Calculated properties

At the DFT-LDA level, ZrSe2 (P-3m1, no. 164) shows an average volume per atom of 23 A^3/atom. At the WC level, GaIn4N5 (R-3m, no. 166) (remark: doubtful: it includes the strain energy of another functional's geometry) shows an E_form of 0.1 eV/atom. At the rev-vdW-DF2 level, h-BN (P63/mmc, no. 194) (-2.25% (0001) biaxial strain) (remark: without LO-TO splitting) shows a highest Γ-point phonon frequency of 1474 cm⁻¹. In the lab, unstrained BN (hexagonal, P63/mmc) shows a highest zone-centre phonon of 1370 cm⁻¹ (Lorentz oscillator parameters from literature infrared data). At the Buckingham (force field) level, TiO2-II (Pbcn) (-0.5% biaxial strain in the (001) plane) shows an average volume per atom of 10 A^3/atom. Experiment gives unstrained TiO2 (P42/mnm) a volume of 10.40 Å³/atom (diffraction).